Computed values

crystal & space group & theory & result & lab value \\
\hline
KMnF₃ (potassium manganese fluoride) & #140 & r2SCAN+U fit to orders & magnon bandwidth from energy mapping 12 meV; Weiss temperature θ from a fit to spin-configuration energies -121 K; magnon velocity from energy mapping 4.4 km/s; T_N^MF (total-energy mapping) 113 K & KMnF3 (Pm-3m): Curie-Weiss temperature = -158 K (single crystal, Curie-Weiss fit above 200 K, magnetic susceptibility) \\
CaB₂O₄ & #15 & r2SCAN+rVV10 & density 2.76 g/cm³; formation energy with respect to competing phases 29 meV atom⁻¹; cohesion energy 6.69 eV atom⁻¹ & CaB2O4 (calciborite, Pccn): density = 2.88 g/cm³ (measured specific gravity) \\
CuNbS₃ (copper niobium sulfide) & #11 & r2SCAN+rVV10 & theoretical band gap of the free-standing monolayer 0.38 eV & - \\
Nb-Bi compound NbBi & #129 & DFT (r2SCAN) & mean atomic volume 25 Å³ per atom & - \\
Na₂OsNbO₆ (sodium osmium niobium oxide) & #12 & DFT (r2SCAN) & density 6.15 g/cm³; formation energy with respect to competing phases -1 meV atom⁻¹; cohesion energy 5.47 eV atom⁻¹; density of states at the Fermi level 0.10 per eV per atom & - \\
BaNiO₂ (barium nickel oxide) & #63 & r2SCAN+U & formation enthalpy -2.0 eV atom⁻¹ & - \\
Ba2ScAlTe5 & Cmc21 & hybrid DFT (HSE06) & theoretical minimum direct band gap 1.82 eV & - \\
Aurivillius-phase Bi₂NiO₂F₄ & #139 & DFT (r2SCAN) & net magnetization 0.0 μ_B/atom & - \\
Ca₃Fe₅O₁₂ (calcium iron oxide) & #146 & r2SCAN+U & mean atomic volume 11 Å³ per atom & - \\
Cs₂AuAlF₆ (cesium gold aluminum fluoride) & #139 & DFT (r2SCAN) & theoretical bandgap energy 3.6 eV & - \\
K₃Mn₄F₁₂ (potassium manganese fluoride) & #123 & r2SCAN+U & largest atom-resolved magnetic moment 4.04 μB; magnetic polarization J 0.80 T; Fermi-level spin polarization magnitude 100 %; ferromagnetic stabilization energy relative to the lowest competing magnetic order 11 meV per magnetic atom & - \\
NbOI₂ & #5 & HSE06+D3 & theoretical bandgap energy 1.7 eV & NbOI2 (C2): optical gap = 1.74 eV (nanostructure, 100 nm, optical absorption) \\
YbPtP (ytterbium platinum phosphide) & #187 & DFT (r2SCAN) & density 11.56 g/cm³; formation energy with respect to competing phases 11 meV atom⁻¹; cohesion energy 5.06 eV atom⁻¹; density of states at the Fermi level 1.04 per eV per atom & - \\
ZnMn₄S₅ (zinc manganese sulfide) & #160 & r2SCAN+rVV10 & density 3.57 g/cm³; formation energy with respect to competing phases 10 meV atom⁻¹; cohesion energy 4.16 eV atom⁻¹ & - \\
Rb₂NaTlF₆ (rubidium sodium thallium fluoride) & #225 & r2SCAN0 & net magnetization 0.0 μ_B/atom & - \\
Rb3Au3As2 & R-3m & r2SCAN+rVV10 & density 7.09 g/cm³; formation energy with respect to competing phases -66 meV atom⁻¹; cohesion energy 3.05 eV atom⁻¹ & - \\
Cs₂MnP₂O₇ & #8 & r2SCAN+U & net magnetization 0.0 μ_B/atom & - \\
Ir-Fe-Al compound Ir₂FeAl & #123 & r2SCAN with spin-orbit coupling, self-consistent & MCA constant K from self-consistent r2SCAN calculations 7.84 MJ/m³; MAE per magnetic atom (r2SCAN, self-consistent) 0.881 meV & - \\
Ti-Cr-Mn compound TiCrMn & #91 & DFT-PBE & formation enthalpy -0.2 eV atom⁻¹ & - \\
LaBi2O4I & P4/mmm & r2SCAN+rVV10 & density 8.05 g/cm³; formation energy with respect to competing phases -66 meV atom⁻¹; cohesion energy 4.88 eV atom⁻¹ & - \\
NiAs-type RhTe & - & r2SCAN+D4 & formation enthalpy -0.4 eV atom⁻¹ & - \\
Zn₂Si₂BN₅ & #5 & DFT (r2SCAN) & density 4.83 g/cm³; formation energy with respect to competing phases 153 meV atom⁻¹; cohesion energy 5.14 eV atom⁻¹ & - \\
La2O2(SO4) & I-42m & DFT-PBE & mean atomic volume 15 Å³ per atom & - \\
Ca-Zn compound CaZn & #221 & r2SCAN+rVV10 & mean atomic volume 24 Å³ per atom & - \\
Cr2ReO6 & P42/mnm & PET-OMat, quasi-harmonic to first order, on a structure that the potential relaxed and DFT didn't & direction-averaged linear CTE at 300 K (MLIP) 4.9 ppm/°C; mean linear thermal expansion coefficient from 300 to 1000 K predicted by a machine-learning potential 6.4 ppm/°C; MLIP-predicted mode-averaged Gruneisen parameter at T = 300 K 1.01; thermal pressure coefficient at 300 K from a machine-learning potential 2.85 MPa/K; lattice thermal expansion coefficient (1/a)(da/dT) at 300 K with an ML potential 7.3 ppm/°C; linear thermal expansivity parallel to b at T = 300 K (machine-learned force field) 7.3 ppm/°C & - \\
Li2PdC2 & Immm & DFT (r2SCAN) & density 3.45 g/cm³; formation energy with respect to competing phases 160 meV atom⁻¹; cohesion energy 4.54 eV atom⁻¹; density of states at the Fermi level 0.09 per eV per atom & - \\
Tl₂O (thallium oxide) & #166 & DFT (r2SCAN) & density 9.83 g/cm³; formation energy with respect to competing phases -97 meV atom⁻¹; cohesion energy 3.00 eV atom⁻¹ & density = 10.36 g/cm³ (rhombohedral), cohesive energy = 2.69 eV per atom (heats of formation) \\
FeNiGa & P63/mmc & DFT (r2SCAN) & mean atomic volume 12 Å³ per atom & - \\
KPbNbTcO₆ & #99 & r2SCAN+rVV10 & mean atomic volume 13 Å³ per atom & - \\
CsTl4BrF4 & P4mm & r2SCAN+rVV10 & mean atomic volume 24 Å³ per atom & - \\
FeTiO₃ (iron titanium oxide) & #63 & r2SCAN+U & largest atom-resolved magnetic moment 3.50 μB; magnetic polarization J 0.00 T; ferromagnetic stabilization energy relative to the lowest competing magnetic order -11 meV per magnetic atom & FeTiO3 (ilmenite, R-3): ordered moment = 4 μB (for Fe) \\
Bi₃O₂S₃ & #139 & hybrid DFT (HSE06) & theoretical bandgap energy 0.8 eV & - \\